Calculations on ordered Cs0.2Li0.8Cl in Cmcm, #63 with PBE yield a net magnetic moment of 0.0 μB per atom. With r2SCAN, we obtain for K2Ag2F9 in C2/m, #12 a volume of 17 Å³ per atom. With r2SCAN, we obtain for Co10Ge3O16 in R-3m, #166 a formation energy of -1.4 eV per atom. With r2SCAN+U, we obtain for BaSrNiWO6 in F-43m, #216 a calculated band gap of 3.6 eV. With r2SCAN+rVV10, we obtain for AgAuBr3Cl in Cc a net magnetic moment of 0.0 μB per atom. With r2SCAN+rVV10, we obtain for La3O3TeI in P4/nmm, #129 a density of 6.31 g/cm³, an energy above competing phases of 0 meV/atom and a cohesive energy of 6.40 eV/atom. With r2SCAN, we obtain for barium ferromolybdate in P63mc, #186 a largest atomic moment of 3.58 μB, a magnetisation of 0.34 T and a lead of parallel spins over the best other order of 1 meV per magnetic atom. As measured, Ba2FeMoO6 (Fm-3m) has an ordered moment of 4.1 μB (for Fe, 10 K, neutron powder diffraction) and a saturation moment per atom of 0.37 μB (polycrystal, 8 K, SQUID magnetometry). With PBE, we obtain for Sc3BTe in Pm-3m a net magnetic moment of 0.0 μB per atom.